According to DD-RSH-CAM, MgCd5S6 (space group Cm) has a calculated minimum direct energy gap of 3.037 eV. According to HSE, Ca2O2Cl3 (space group C2/m, no. 12) has a calculated band gap of 0.00 eV. According to PET-OMAD-S (machine-learned potential), Ge9C (space group R3m) (+1.6% uniaxial strain along [0001], other dimensions held) has a minimum optical phonon frequency ω_min at the Γ point (imaginary modes negative) of 43.33 cm^-1. At the PET-OMAD-S (machine-learned potential) level, SnSi5 (space group I-4m2) shows an elastic tensor component C44 of 45.72 GPa, an isotropic Poisson ratio (VRH) of 0.287, a Vickers hardness predicted by an empirical model of 5.727 GPa, a v_L (polycrystal) of 6.257 km s⁻¹, a shear sound speed (polycrystalline) of 3.419 km s⁻¹ and a Θ_D (elastic) of 404.5 K. According to HSE, Al2GaSbAs2 (space group P1, no. 1) has a V/N of 24.9 Å3/atom. At the r²SCAN level, BaAgPSe3 (space group P21/m, no. 11) shows a mean density of states in a window of roughly ±0.4 eV centred on E_F of 0.120 states/eV per atom. At the HISS+SOC level, NiCuTe (space group F-43m, no. 216) (biaxially strained by -2% in the (001) plane) shows a minimum optical phonon frequency ω_min at the Γ point (imaginary modes negative) of 114.2 cm^-1. At the r²SCAN level, Ba4Mg3ZnGe4 (space group I-42m, no. 121) shows a mean density of states in a window of roughly ±0.4 eV centred on E_F of 0.124 states/eV per atom, a maximum zone-centre vibrational frequency of the computational cell of 262.7 cm^-1 and a formation energy referenced to the P4/nmm phases of BaMgGe and BaZnGe of 7.597 meV atom⁻¹. According to PET-MAD-S 1.6 (machine-learned potential), Ga2Al2N3P (space group Cmm2, no. 35) (under biaxial strain of +1.5% in the (001) plane, other dimensions fixed) has a minimum optical phonon frequency ω_min at the Γ point (imaginary modes negative) of 156.2 cm^-1. According to r²SCAN, In3GaSb2As2 (space group Cm, no. 8) has a mean Sb–neighbor distance (4 nearest neighbors) of 2.788 Å. According to rVV10, RuSi (space group Pnma, no. 62) (at the lattice parameters of PtSi) has a mean density of states in a window of roughly ±0.2 eV centred on E_F of 0.929 states/eV per atom. At the r²SCAN level, LaNiGa (space group P-6m2) shows a V/N of 21.3 Å3/atom. When LaNiGa (P21/c) is measured, the volume is 20.64 Å³/atom (diffraction).